LiTiF4 (I41md) by r2SCAN+rVV10 → density ρ 3.28 g/cm^3, decomposition energy (negative if stable) 22 meV atom⁻¹, cohesive energy 5.19 eV per atom
Hg2PtI6 (P-1, no. 2) by vdW-DF3-opt2 → cell volume per atom 34.0 Å3/atom
CaBi2Se2S2 (R-3m, no. 166) by HSE06+D3 → calculated Eg (direct) 1.30 eV, density ρ 6.34 g/cm^3, decomposition energy (negative if stable) 24 meV atom⁻¹
CuInSe2 (P41212, no. 92) by a Pourbaix diagram (r2SCAN, with tabulated energies of ions and oxides) → max. dissolved or volatilized atom fraction (O and H not counted, pH 7, E = −0.7 to 0.7 V) 50 %, volume ratio of oxygen-containing solid products to the parent phase at its least stable potential between −0.7 and 0.7 V at pH 7 0.8, maximum Pourbaix decomposition energy at pH 7 from −0.7 to 0.7 V 0.53 eV per atom
Ru9Zn7Sb8 (Fm-3m, no. 225) by r²SCAN → density ρ 9.22 g/cm^3, decomposition energy (negative if stable) -13 meV atom⁻¹, cohesive energy 3.86 eV per atom, DOS(EF) 0.38 per eV per atom
Y(CO3)F (P-62c, no. 190) by PBE0 → magnetization M 0.00 μB per atom
TaNbB2O8 (I-4m2, no. 119) by r2SCAN+rVV10 → heat of formation -2.92 eV per atom
A15 V3Pt (Pm-3n) by PBE → density ρ 10.38 g/cm^3, cohesive energy 5.86 eV per atom, DOS(EF) 1.67 per eV per atom
alpha-LiIO3 by r²SCAN → density ρ 4.52 g/cm^3, decomposition energy (negative if stable) -65 meV atom⁻¹, cohesive energy 3.27 eV per atom; vs lab value: density 4.5 g/cm³ (point group 6)
KLi4Eu2P4 (Immm, no. 71) by r²SCAN → compression modulus 40 GPa
Rb2Co2O5 (Cmce, no. 64) by r2SCAN+U → heat of formation -1.19 eV per atom
Ra2BaWO6 (Fm-3m) by r2SCANh → calculated Eg (direct) 3.96 eV, density ρ 8.20 g/cm^3
Mn3N2 (I4/mmm, no. 139) by PBE → rigidity modulus 104 GPa, elastic modulus 233 GPa
Sr2VTcO6 (I4/m, no. 87) by r2SCAN+U → highest magnetic moment on any atom 1.41 Bohr magnetons, magnetic polarization J 0.00 T, min(E_non-FM) − EFM -143 meV per magnetic atom
Pb2ZnOsO6 (C2/m, no. 12) by r²SCAN → cell volume per atom 12.6 Å3/atom
Ni5V2O8F4 (P-1) by r²SCAN → density ρ 4.75 g/cm^3, cohesive energy 5.13 eV per atom
BaHgPb (P63mc) by r²SCAN → density ρ 8.81 g/cm^3, cohesive energy 2.42 eV per atom, DOS(EF) 0.09 per eV per atom
V2Fe4ZnSn (P4/mmm, no. 123) by r²SCAN → heat of formation 0.04 eV per atom
PbSO3 (P21/m, no. 11) by r2SCAN+rVV10 → magnetization M 0.00 μB per atom
K2FeSiO4 (I-4, no. 82) by r2SCAN+U (remark: the magnetic order is undecided) → highest magnetic moment on any atom 3.32 Bohr magnetons, magnetic polarization J 0.00 T, min(E_non-FM) − EFM 0.0 meV per magnetic atom
CaNi2AlO6 (C2, no. 5) by r2SCAN+rVV10 (remark: the magnetic order is undecided) → highest magnetic moment on any atom 0.80 Bohr magnetons, magnetic polarization J 0.00 T, min(E_non-FM) − EFM -1 meV per magnetic atom
Ti3OS (Cmcm, no. 63) by PBE → rigidity modulus 88 GPa, elastic modulus 226 GPa
La5V4N10 (I4/mmm) by PBE → magnetization M 0.00 μB per atom
Li2SiTeO6 (R3), compare: mixture by BEEF-vdW against the same mixture → E(compound) − E(competing-phase mixture) in BEEF-vdW 65 meV atom⁻¹
epsilon-FeSi-type NiSi by r²SCAN → magnetization M 0.00 μB per atom
RbCoCl3 (Pm-3m, no. 221) by r2SCAN+U → heat of formation -1.54 eV per atom
KPt2ScO6 (C2/m) by r²SCAN → heat of formation -1.65 eV per atom
KFeCr2Te3 (P21/m, no. 11) by PBE → calculated Eg (direct) 0.19 eV
IrSeBr (P63mc, no. 186) by r²SCAN → heat of formation -0.36 eV per atom
CsNaS (P4/nmm) by HSE06 → magnetization M 0.00 μB per atom
Mn2TiO6 (P1) by r2SCAN+rVV10 → magnetization M 0.00 μB per atom
Sr2LaVO6 (Cmc21, no. 36) by PBE → cell volume per atom 16.8 Å3/atom